DFT results

Calculations on Al5P4As in I-4 with PET-OMat-S+D3(BJ) (machine-learned potential) yield a bulk elastic modulus of 85 GPa.
Calculations on γ-Si3N4 in Fd-3m (at 1.5 GPa) with PBEsol yield a calculated band gap of 3.3 eV. In experiments on Si3N4 (Fd-3m) at ambient pressure, the band gap is 4.85 eV (powder, soft X-ray emission and absorption).